compound; space group; system; functional; remark; result; observed
Hf3VSe6Te2; Pm; sheet, 1 layer; r²SCAN; doubtful: it includes the strain energy of another functional's geometry; ΔH_f -1.2 eV per atom; -
tetragonal CuAuO2 (copper gold oxide); I4122, #98; Sn(Au), 1 in 8; r²SCAN+SOC; -; density of electronic states g(E) within roughly 0.4 eV on either side of the Fermi level 0.465 states/eV per atom; -
B2 YbIn; -; -; GGA-PBEsol; -; "a 3.728 Å; density ρ 9.227 g/cm³; mean nearest-neighbour distance 3.228 Å; mean nearest-neighbour (NN) distance of ytterbium for a coordination number of 8 3.228 Å"; a = 3.814 Å (CsCl type, 298 K)
tetragonal YNiCuSi2 (yttrium nickel copper silicide); I-4m2, #119; (100) surface, 11.8 Å film; PET-OMat-S (machine-learned potential); -; surface energy per unit area 1.6 J m-2; -
tetragonal BaTi4O6 (barium titanium oxide); P4/mmm, #123; Hf(Ti) (4-fold site), 1 in 12; r²SCAN; -; density of electronic states g(E) within roughly 0.4 eV on either side of the Fermi level 0.396 states/eV per atom; -
Zn4SSeTe2; I-4; neutral S-on-Se antisite, 32-atom cell, from the pure elements; optPBE-vdW; doubtful: it includes the strain energy of another functional's geometry; defect formation enthalpy ΔH_f -0.4 eV; -
cubic ordered Ba0.875Ca0.125; Fm-3m, #225; Hf(Ca), 1 in 4; r²SCAN; -; "a 12.47 Å; ⟨d⟩ from the doped site to its 12 NNs 4.178 Å; change in cell volume per atom -4.582 %"; -
rhombohedral intermetallic CoNi2Al4; R-3m, #166; -; MACE-MPA-0 (machine-learned potential); -; frequency of the lowest Γ-point optical mode (negative values denote imaginary frequencies) 132.2 cm⁻¹; -
cubic antiperovskite Ca3GeO; Pm-3m, #221; Na(Ca), 1 in 24; MS-PBEl; doubtful: it includes the strain energy of another functional's geometry; ΔE_sub 0.8 eV; -
monoclinic TaWMoSe6 (tantalum tungsten molybdenum selenide); Cm, #8; -; rVV10; -; mean atomic volume 22 Å³/atom; -
monoclinic CaGa4O7 (calcium gallium oxide); C2/c, #15; Se(O) (site 1 of 4), 1 in 14; MS-B86bl; doubtful: it includes the strain energy of another functional's geometry; ΔE_sub 3.6 eV; -
CdZnSe2; R3m; (11-20) surface, 4.1 Å film; HSE; -; theoretical VBM–CBM gap 3.0 eV; bulk CdZnSe2 (alloy, F-43m): band gap 2.1 eV (experimental value quoted from Adachi's 2009 compilation)
monoclinic Ti2PtPdGe2 (titanium platinum palladium germanide); Pm, #6; neutral Pd(Pt) (site 3 of 4), 48-atom cell, from the pure elements; SOGGA11; doubtful: it includes the strain energy of another functional's geometry; defect formation enthalpy ΔH_f 0.8 eV; -
NaAlPO4F; C2/c; neutral Al-on-P antisite, 48-atom cell; HSE; -; "mean outward relaxation of the nearest neighbours around the defect 0.184 Å; max. displacement of host atoms 0.238 Å"; -
orthorhombic ordered Cd0.125Hg0.5Zn0.375Te; Cmm2, #35; -; HSE; -; "theoretical maximum gap around the Fermi energy 0.821 eV; theoretical occupied-unoccupied gap 0.821 eV"; -
CdI2-type CoBr2; -; two-dimensional structure, 2 layers; vdW-DF-cx+U+SOC; -; "maximum spin magnetic moment on a single atom 2.639 μB; largest single-atom μ_orb (magnitude) 0.154 μB"; -
trigonal ordered Sn0.5Ge0.4375Si0.0625; P3m1, #156; neutral V(Sn) (site 4 of 8), 48-atom cell; r²SCAN; -; "mean outward relaxation of the nearest neighbours around the defect -0.584 Å; max. displacement of host atoms 0.614 Å"; -
orthorhombic Ca2SiS4; Fddd, #70; Y(Ca), 1 in 8; HSE; doubtful; "theoretical maximum gap around the Fermi energy 3.215 eV; total spin magnetic moment of the cell 0.000 μB; maximum spin magnetic moment on a single atom 0.000 μB"; -
HfMoFe4; F-43m; Zr substituting for Hf, 1 in 4; GGA-PBEsol; -; "density of electronic states g(E) within roughly 0.4 eV on either side of the Fermi level 1.402 states/eV per atom; spin polarization near the Fermi level -2.00 %; total spin magnetic moment of the cell 15.65 μB; maximum spin magnetic moment on a single atom 1.173 μB"; -
orthorhombic ordered Ta0.1875Nb0.8125; Amm2, #38; -; GGA-PBEsol; -; density of electronic states g(E) within roughly 0.4 eV on either side of the Fermi level 1.403 states/eV per atom; -
tetragonal intermetallic RuIr2NiAl4; P4mm, #99; -; MACE-MPA-0 (machine-learned potential); -; "C44 118.2 GPa; Hill-averaged Poisson ratio 0.281; longitudinal sound speed in the polycrystalline material 6.006 km s⁻¹; shear sound speed (polycrystalline) 3.317 km s⁻¹; Θ_D (elastic) 464.9 K"; -
orthorhombic ordered W0.25Mo0.75Se1.5Te0.5; Imm2, #44; -; HSE; -; "theoretical maximum gap around the Fermi energy 1.091 eV; theoretical occupied-unoccupied gap 1.091 eV"; -
rhombohedral intermetallic Sc4IrPt2Zn; R-3m, #166; neutral V(Sc) (8-fold site), 32-atom cell, from the pure elements; HSE; doubtful: it includes the strain energy of another functional's geometry; defect formation enthalpy ΔH_f 1.6 eV; -
trigonal Zr3Ti3NiSb2 (zirconium titanium nickel antimonide); P31m, #157; -; r²SCAN+rVV10; -; density of electronic states g(E) within roughly 0.4 eV on either side of the Fermi level 0.884 states/eV per atom; -